First-principles data

* monoclinic Bi4PbS7 (Cm): rev-vdW-DF2 V/N 26 Å³ per atom
* rhombohedral LiNaO6SnTe (R3): DFT-HSE06 V/N 13 Å³ per atom
* VW (R-3m): DFT-HSE06 V/N 15 Å³ per atom
* tetragonal calcium titanium trioxide, [001] axis strained uniaxially by -1.5%: DFT-r2SCAN V/N 11 Å³ per atom; vs experiment: unstrained CaTiO3 (I4/mcm): volume = 11.76 Å³/atom (298 K, diffraction)